Calculated properties

At the DFT (PBEsol) level, In6GaBi (P4/mmm, tetragonal) (-3% (100) biaxial strain) shows a calculated band-gap energy of 0.00 eV. At the hybrid DFT (HSE06) level, Au5SnAs2 (Immm) shows a calculated band-gap energy of 0.00 eV. At the optPBE-vdW level, VAu (P4/mmm, tetragonal) (remark: not the ground state; doubtful) shows a calculated band-gap energy of 0.00 eV. According to DFT (r2SCAN), TaCu6Al5 (Cmmm, orthorhombic) (+2.4% (001) biaxial strain) has a calculated band-gap energy of 0.00 eV. At the GLLB-SC level, GeClBr (C2/m, monoclinic) (6 GPa) shows a calculated band-gap energy of 3.31 eV. At the hybrid DFT (HSE06) level, Sc4P3S (Cmmm, orthorhombic) (+1.6% (100) biaxial strain) shows a calculated band-gap energy of 0.00 eV. At the AM05 level, CoNi5 (P4/mmm, tetragonal) (+1% (001) biaxial strain) shows a calculated band-gap energy of 0.00 eV. According to DFT (r2SCAN), La4GeZrO10 (Amm2, orthorhombic) (in the La4HfZrO10 lattice) has a calculated band-gap energy of 3.32 eV. At the rev-vdW-DF2 level, SnPS3 (R-3, rhombohedral) shows a calculated band-gap energy of 1.45 eV. According to rVV10, C4H7BrINS2 (Cc, monoclinic) (3 GPa) has a calculated band-gap energy of 2.19 eV. According to HSEsol, TiCu2Al (P63/mmc) has a calculated band-gap energy of 0.00 eV. In experiments on unstrained YN (Fm-3m), the band gap is 1.5 eV. At the PBE0 level, B1 YN (-1% uniaxial strain parallel to [001]) shows a calculated band-gap energy of 1.69 eV. At the hybrid DFT (HSE06) level, TiNi7 (P-6m2, hexagonal) (in the VNi7 lattice) shows a calculated band-gap energy of 0.00 eV. According to DD-r²SCANH, C10H4N2S2 (P21/c) has a calculated band-gap energy of 3.71 eV. According to GW (G0W0 from HSE06), Cs2Hg2Br2I3Cl (Pm, monoclinic) (+1.6% uniaxial strain parallel to [001]) (remark: doubtful: the cell may not be fully relaxed) has a calculated band-gap energy of 4.31 eV. At the r²SCAN+rVV10 level, Rh5Ni (Cmmm, orthorhombic) shows a calculated band-gap energy of 0.00 eV. At the DFT-LDA level, Ti3Mo5 (P4/mmm, tetragonal) (in the Ti3Co5 lattice) shows a calculated band-gap energy of 0.00 eV. At the HISS level, Ca2Pt6Si (C2/m, monoclinic) shows a calculated band-gap energy of 0.00 eV. According to GW (G0W0 from r²SCAN), Mg3CdPbSeTe4 (Cm, monoclinic) (in the Mg3CdHgSeTe4 lattice) has a calculated band-gap energy of 2.31 eV. At the DFT (r2SCAN) level, Hf2PtGe (P21/m) (+1% biaxial strain in the (001) plane) shows a calculated band-gap energy of 0.00 eV. At the DFT (r2SCAN) level, BaVBr6 (R-3, rhombohedral) shows a calculated band-gap energy of 0.30 eV. At the evGW@r²SCAN level, C8H4N2 (P21/c, monoclinic) (4.5 GPa) shows a calculated band-gap energy of 5.38 eV. Experimentally, unstrained CaAl2S4 (Fddd) has a band gap of 4.63 eV (single crystal, 300 K, optical energy gap). According to GW (G0W0 from r²SCAN), CaAl2S4 (I422) (+1.6% uniaxial strain along [100]) has a calculated band-gap energy of 5.48 eV. At the hybrid DFT (HSE06) level, Cr4Zn2CN (P-3m1, trigonal) shows a calculated band-gap energy of 0.00 eV. At the HSE12s level, Ti2FeN (P63/mmc, hexagonal) shows a calculated band-gap energy of 0.00 eV. According to hybrid DFT (HSE06), Al4B3P3As4 (R3m, rhombohedral) has a calculated band-gap energy of 1.27 eV. According to DFT (r2SCAN), K2Ga2As3 (P21/c, monoclinic) (+1.5% uniaxial strain parallel to [100]) has a calculated band-gap energy of 1.55 eV. As measured, unstrained Bi2Sn2O7 (phase not stated) has an optical gap of 2.75 eV (Tauc plot, hydrothermal powder, UV-vis diffuse reflectance). According to hybrid DFT (HSE06), pyrochlore Bi2Sn2O7 (Fd-3m) (+2% uniaxial strain along [110]) has a calculated band-gap energy of 3.80 eV. According to hybrid DFT (HSE06), RbNaPb2Bi2 (P3m1) has a calculated band-gap energy of 0.15 eV. At the hybrid DFT (HSE06) level, Au2GaSn2 (Cmc21, orthorhombic) (+2.4% uniaxial strain parallel to [010]) shows a calculated band-gap energy of 0.00 eV. According to DFT-LDA, InAl3As2P2 (Pm, monoclinic) has a calculated band-gap energy of 1.40 eV. Experimentally, unstrained CuAlS2 (chalcopyrite, I-42d) has a band gap of 3.5 eV (direct). According to GLLB-SC, chalcopyrite CuAlS2 (+1% (001) biaxial strain) has a calculated band-gap energy of 3.78 eV.